DFT-PBEsol run on intermetallic ZnAl2 [Immm], Ge incorporated on the Al sublattice, substitution level 1/18 (remark: doubtful) finished: substitution energy = 0.24 eV
HSE06@PBE run on indium gallium aluminum phosphide (In3Ga2AlP6) [P3m1] finished: calculated widest gap near the Fermi level = 1.561 eV, calculated gap between filled and empty levels = 1.561 eV
DFT-r2SCAN run on 2H-WTe2, sheet, number of layers: 4 finished: ionization potential = 4.73 eV
DFT (LDA) run on anhydrite II (CaSO4), (100) surface, 3.5 Å thick layer finished: electron affinity = 2.34 eV
DFT-PBE run on TaNbCN [R3m] finished: density of states within about 0.4 eV of the Fermi level = 0.300 states/eV per atom
DFT-r2SCAN run on TiO2-II [Pbcn], N incorporated on the O sublattice, substitution level 1/16 finished: lattice constant a = 4.556 Å, lattice constant b = 5.534 Å, lattice constant c = 4.917 Å, mean distance from the doped site to its 3 nearest neighbours = 2.017 Å, change in volume per atom = 1.060 %
DFT (LDA) run on WMoN2 [P63/mmc] finished: density of states within about 0.4 eV of the Fermi level = 0.422 states/eV per atom
MACE-MPA-0 (machine-learned potential) run on MgCdZn2Ge2O8 [Imm2] finished: shear modulus (Hill average) = 53.19 GPa, Young's modulus (Hill average) = 141.9 GPa, highest zone-centre vibration of the computed cell = 679.2 cm⁻¹, energy of mixing from CdZnGeO4 and MgZnGeO4 in the Imma structure = 9.842 meV/atom
DFT-PBE run on CdZnSSe [P3m1], In incorporated on the Zn sublattice (site 3 of 3), substitution level 1/9 finished: lattice constant a = 4.140 Å, lattice constant c = 20.42 Å, mean distance from the doped site to its 4 nearest neighbours = 2.736 Å, change in volume per atom = 2.280 %
DFT (LDA) run on ilmenite-type MgGeO3 [R-3] finished: volume = 9.5 Å³/atom [lab value: volume = 9.67 Å³/atom (diffraction)]
DFT-r2SCAN run on Ti3CrCN3 [Cm] finished: magnetic moment = 0.20 μB/atom
DFT-PBE run on AlBN2 [P-4m2], neutral N vacancy, cell size N_atoms = 32 finished: mean outward shift of the defect site's first shell of neighbours = 0.022 Å, largest shift of a host atom = 0.271 Å
DFT-r2SCAN run on ordered Sc0.5In0.5N [P3m1], (11-20) surface, 7.1 Å thick layer finished: electron affinity = 3.07 eV
DFT-PBE run on indium scandium aluminum nitride (In2Sc4AlN7) [Imm2] finished: density = 5.470 g/cm³, mean distance to the nearest neighbour = 2.212 Å, lattice constant a = 3.192 Å, lattice constant b = 4.565 Å, lattice constant c = 22.27 Å, mean distance from In to its 6 nearest neighbours = 2.290 Å
Stillinger-Weber (force field) run on WMoSeS2Te, sheet finished: energy of mixing from WMoS3Te and WMoSe3Te as such sheets = 14.04 meV/atom
DFT-PBEsol run on MoGeSi [C2/m], (110) surface, 6.0 Å thick layer finished: work function = 4.92 eV